Simulation summary

Sr2TeF2 in I4/mmm / DFT-r2SCAN / formation energy -3.35 eV per atom
Ba2Zn in I4/mmm / optB86b-vdW / formation energy -0.17 eV per atom
CrCl2F in Immm / r2SCAN+rVV10 / formation energy -2.09 eV per atom
cadmium gallium aluminum selenide (CdGaAlSe4) in I-4 / r2SCAN+rVV10 / formation energy -0.84 eV per atom
intermetallic MnCo3Ga4 in I4/mmm / DFT-r2SCAN / formation energy -0.12 eV per atom
SrIn2I8 in I422 / r2SCAN+rVV10 / formation energy -0.93 eV per atom
iron boride (Fe5B2) in Cmmm / DFT-r2SCAN / formation energy -0.19 eV per atom
intermetallic BaNi2Cu3 in P6/mmm / DFT-r2SCAN / formation energy 0.08 eV per atom
lutetium gold germanide (LuAuGe) in P6_3mc / DFT-r2SCAN / formation energy -0.82 eV per atom
vanadium iridium boride (V2IrB2) in Pnnm / DFT-r2SCAN / formation energy -0.75 eV per atom
intermetallic Ca4CuIn12 in Im-3m / DFT-r2SCAN / formation energy -0.38 eV per atom
CuGeAsTe in R3m / r2SCAN+rVV10 / formation energy -0.04 eV per atom
cobalt aluminum silicide (CoAlSi) in P2_1/m / DFT-r2SCAN / formation energy -0.36 eV per atom
AgGaSnSe4 in I-4 / DFT-r2SCAN / formation energy -0.49 eV per atom
PrCoGe2 in Cmcm / r2SCAN+rVV10 / formation energy -0.66 eV per atom
thallium yttrium sulfide (TlYS2) in R-3m / r2SCAN+rVV10 / formation energy -1.74 eV per atom
barium calcium magnesium phosphide (BaCaMgP2) in Cmc2_1 / DFT-r2SCAN / formation energy -1.27 eV per atom
neodymium osmium iodide (NdOsI) in P-3m1 / vdW-DF-cx / formation energy -0.72 eV per atom
lithium niobium chloride (LiNb6Cl19) in Pmma / r2SCAN+rVV10 / formation energy -1.70 eV per atom
Te2Se in P6_3mc / vdW-DF-cx / formation energy 0.01 eV per atom
D022 VPt3 in I4/mmm / DFT-r2SCAN / formation energy -0.52 eV per atom [measured: formation enthalpy = -110 kJ/mol (direct synthesis calorimetry at 1473 K)]
MgCu2SiSeS3 in Pmn2_1 / DFT-r2SCAN / formation energy -0.79 eV per atom
beta-SnB4O7 / DFT-r2SCAN / formation energy -2.37 eV per atom
Ti3SbN in Imma / DFT-r2SCAN / formation energy -1.06 eV per atom